[DFT-r2SCAN] Zr2CrGe2C in R-3m: ΔHf = -0.56 eV per atom
[DFT-r2SCAN] Al₃₄Fe₁₆Re in No. 87: shear elastic modulus = 112 GPa, modulus of elasticity = 260 GPa
[r²SCAN+U] In3MoO6 in P1: magnetic moment per atom = 0.00 μB per atom
[r²SCAN+U] FeCuYBaO₅ in No. 139: shear elastic modulus = 69 GPa, modulus of elasticity = 177 GPa
[DFT-r2SCAN] Be₁₂Zr in No. 139: calculated density = 2.81 g/cc, signed distance to the hull of all other phases (positive above) = 46 meV atom⁻¹, E_coh = 4.12 eV per atom, total density of states (TDOS) at EF = 0.19 per eV per atom
[DFT-r2SCAN] Ta3N4 in I-43d, (111) surface (remark: perhaps lowered by a distortion): surface energy γ = 0.32 J/m2
[DFT-r2SCAN] Be₂Fe in No. 227: magnetic moment per atom = 0.73 μB per atom; vs experiment: Be2Fe (P63/mmc): saturation moment per atom 0.65 μB (magnetization)
[DFT-r2SCAN] Nb₅Ti₂ScS₁₂ in No. 150: ΔHf = -1.49 eV per atom
[r²SCAN+rVV10] ordered BiSb₁.₅P₁.₅ in No. 2: cell volume per atom = 28.0 Å3/atom
[DFT-r2SCAN] La2Sc3Ni5 in P21/m: ΔHf = -0.37 eV per atom
[DFT-r2SCAN] SiO₂ in No. 122: ΔHf = -2.93 eV per atom; vs experiment: SiO2 (alpha, P3121): formation enthalpy -910.94 kJ/mol (298 K)
[r²SCAN+rVV10] BiZnNa in No. 216: bulk modulus = 40 GPa
[r²SCAN+rVV10] Cu(C₁₀H₁₀N₄)(NO₃)₂ in No. 2: bulk modulus = 20 GPa
[r²SCAN+rVV10] TiHfCrO₇ in No. 2: magnetic moment per atom = 0.00 μB per atom
[the Hubbard-I limit (on PBEsol, with multiplets scaled to measurement)] SmAsS in No. 62: 4f electron-addition energy relative to the Fermi level = 2.15 eV, Ln valence from DFT+Hubbard-I = 3
[DFT-r2SCAN] YMnGa in P4/nmm: calculated density = 5.69 g/cc, signed distance to the hull of all other phases (positive above) = -7 meV atom⁻¹, E_coh = 3.91 eV per atom, total density of states (TDOS) at EF = 0.46 per eV per atom
[DFT-r2SCAN] Al₂MgO₄(110) slab in No. 121 (remark: may be polar): surface energy γ = 2.54 J/m2; vs experiment: Al2MgO4 (spinel, Fd-3m): mean surface energy 1.8 J/m² (surface enthalpy, derived indirectly, oxide melt solution calorimetry)
[DFT-r2SCAN] Na2GeS3 in Cmc21: shear elastic modulus = 11 GPa, modulus of elasticity = 30 GPa
[DFT-r2SCAN] Mn₈Nb₃Zr(103) slab in No. 115: surface energy γ = 2.18 J/m2
[derived from the RPA on the spins' coupling (on r²SCAN+U's orbitals)] Bi3FeO6 in Cmc21 (remark: too small to rank the orders): RPA energy of the ferromagnetic state relative to the most stable antiparallel order = 4 meV per magnetic atom
[DFT-r2SCAN] Li2Nb3O3 in Pmma: calculated density = 6.40 g/cc, signed distance to the hull of all other phases (positive above) = 562 meV atom⁻¹, E_coh = 5.30 eV per atom, total density of states (TDOS) at EF = 0.36 per eV per atom
[DFT-r2SCAN] CrCaSi in No. 129: bulk modulus = 60 GPa
[DFT-r2SCAN] RuBiO₃F in No. 9: ΔHf = -1.44 eV per atom
[G0W0@HSE06 with spin-orbit coupling] GaGeSb in No. 74, start: HSE06: G0W0 class margin = 0.65 eV, signed inversion gap at the G0W0 level (negative when bands are inverted) = -1.16 eV, persistent inversion energy in the single-shot GW approximation = -0.65 eV
[r²SCAN+rVV10] BiLa₂S₅ in No. 4: ΔHf = -1.71 eV per atom
[r²SCAN+rVV10] SnInSiN₃ in No. 31: calculated density = 5.89 g/cc, signed distance to the hull of all other phases (positive above) = 146 meV atom⁻¹, E_coh = 4.65 eV per atom
[DFT-r2SCAN] Be₂BO₆N in No. 1: ΔHf = -1.95 eV per atom
[DFT-r2SCAN] Al₇C in No. 166: calculated energy band gap = 0.00 eV
[r²SCAN+rVV10] ZrTiWS7 in Pm: calculated density = 4.56 g/cc, signed distance to the hull of all other phases (positive above) = 63 meV atom⁻¹, E_coh = 5.33 eV per atom, total density of states (TDOS) at EF = 0.08 per eV per atom
[r²SCAN+U] V₂ZrO₅ in No. 63: calculated density = 4.61 g/cc, signed distance to the hull of all other phases (positive above) = 290 meV atom⁻¹
[PBEsol+DMFT at 600 K with a fixed double counting, paramagnetic] Pd₁₂Co₃Ti₄Sc in No. 160, double counting: fixed, bands: pbesol, kelvin: 600: paramagnetic DMFT band gap = 0.0 eV, effective mass enhancement from dynamical mean-field theory = 1.93, γ_DMFT per f.u. = 93.3 mJ/(mol K²), largest long-lived local moment of the paramagnet along a single axis from dynamical mean-field theory = 0.80 μB, maximum instantaneous local moment along a single axis (DMFT) = 1.62 μB
[r²SCAN+rVV10] Zn₂Mg₂SiN₄ in No. 2: ΔHf = -0.83 eV per atom